formula, space group, case, functional, remark, result, measured
ZnEuSi, P63/mmc, -, DFT-PBEsol, -, volume 20.8 Å^3/atom, volume = 23.02 Å³/atom (diffraction)
CuAuC8N6, Cm, -, r²SCAN+D4, doubtful: it includes the strain energy of another functional's geometry, mixing energy relative to CuC4N3 and AuC4N3 in the Ima2 structure 27.02 meV atom⁻¹, -
Pd2Nb3, I4/mmm, -, DFT-r2SCAN, without LO-TO splitting, highest optical phonon frequency at Γ 235 cm⁻¹, -
HfZrTi2N4, Cmmm, -, TM, -, volume 10.8 Å^3/atom, -
Zn2MgPd9, P-3m1, -, r²SCAN+SOC, -, E_f -0.36 eV atom⁻¹, -
HfTaWMo, Cmm2, -, DFT-r2SCAN, -, dimensionless electron–phonon coupling λel-ph 0.731; electron mean free path λ (300 K) 4.664 nm, -
Sr5BaS2Se4, C2/m, -, HISS, -, bulk modulus B0 47 GPa, -
ordered AlTlS0.5Se1.5, P3m1, (0001) in-plane biaxial strain of -2%, DFT-r2SCAN, -, lowest q = 0 optical phonon frequency ν_opt (minus sign if imaginary) 30.84 cm⁻¹, -
TeO2, C2, (100) in-plane biaxial strain of -1.5%, DFT-PBEsol, doubtful: it relaxed to a cell whose proportions differ from the given one's by over 8%, volume 14.9 Å^3/atom, unstrained TeO2 (P41212): volume = 14.66 Å³/atom (diffraction)
Hg3CaF8, Pm-3m, -, DFT-r2SCAN, doubtful, hole effective mass mh* harmonically averaged over directions 2.555 m_0, -
Sn2Co2Si, P-3m1, -, MACE-MPA-0 (machine-learned potential), -, E_f -0.14 eV atom⁻¹, -
ReTiMoS6, P3m1, -, r²SCAN+D3(BJ), -, E_f -0.98 eV atom⁻¹, -
MoVN, P31m, -, vdW-DF-C09, doubtful: it includes the strain energy of another functional's geometry, E_f -0.97 eV atom⁻¹, -
AlNaSe2, R-3m, -, CAM-B3LYP, -, calculated lowest direct bandgap 5.772 eV, -
ZrSi3Ge4, R3m, -, DFT-HSE06, -, E_f 0.15 eV atom⁻¹, -
La3P2Se, Immm, -, DFT-HSE06, -, volume 27.7 Å^3/atom, -
GaWTaTi, F-43m, -, SCAN+rVV10, "doubtful: the average over energy may be far from the value at the Fermi level itself, and can even change the other way", mean density of states in a window of roughly ±0.2 eV centred on EF 0.355 states/eV per atom, -
AgPt2, P-3m1, -, PET-OMAD-S (machine-learned potential), -, volume 15.4 Å^3/atom, -
Ir2AgAuSn8, I4/mmm, -, DFT (LDA), -, calculated VBM–CBM gap 0.00 eV, -
Zn4Ni3Hf, I4/mmm, at the lattice parameters of HfTi3Zn4, DFT-r2SCAN, without LO-TO splitting, highest optical phonon frequency at Γ 213 cm⁻¹, -
CuAuLaCa, F-43m, -, DFT-r2SCAN, -, volume 24.2 Å^3/atom, -
ZnFr2F5, P4/mmm, uniaxial strain ε = -1% along [110], DFT-r2SCAN, -, volume 22.6 Å^3/atom, -
Pt2CoSi6, P-3m1, -, DFT-PBEsol, without LO-TO splitting, highest optical phonon frequency at Γ 398 cm⁻¹, -
YSc2Ba, P4/mmm, -, MACE-MPA-0 (machine-learned potential), -, lowest q = 0 optical phonon frequency ν_opt (minus sign if imaginary) 50.39 cm⁻¹, -
SnS2, Pbcn, -, vdW-DF, without LO-TO splitting, highest optical phonon frequency at Γ 292 cm⁻¹, "SnS2 (P-3m1): highest zone-centre phonon = 339 cm⁻¹ (single crystal, room-temperature far-infrared reflectivity)"
fluorite-type Ga2Pt, Fm-3m, uniaxial strain ε = +1% along [001], DFT-PBEsol, -, in-plane ρ0 × λ (⊥ c) 8.195 10⁻¹⁶ Ω m²; ρ0λ along c 7.764 10⁻¹⁶ Ω m²; strain energy Es 0.220 meV atom⁻¹; uniaxial stress (tension positive) 0.400 GPa, -
AgScY, I4mm, -, DFT-PBEsol, -, Debye temperature ΘD from the average sound velocity 246.0 K, -
HgAg2GeSe3Te, Cm, -, DFT-PBEsol, -, calculated VBM–CBM gap 0.00 eV, -
Zn2Co2Si, P-3m1, at the lattice parameters of Co2Al2Si, WC, -, mean density of states in a window of roughly ±0.2 eV centred on EF 0.575 states/eV per atom, -
Ga2TiMg5, C222, -, MACE-MPA-0 (machine-learned potential), -, lowest q = 0 optical phonon frequency ν_opt (minus sign if imaginary) 55.14 cm⁻¹, -
CuAcF6, C2/m, -, DFT (LDA), doubtful: it includes the strain energy of another functional's geometry, E_f -3.00 eV atom⁻¹, -
ordered TiMoS2.5Te1.5, P3m1, -, rVV10, without LO-TO splitting, highest optical phonon frequency at Γ 405 cm⁻¹, -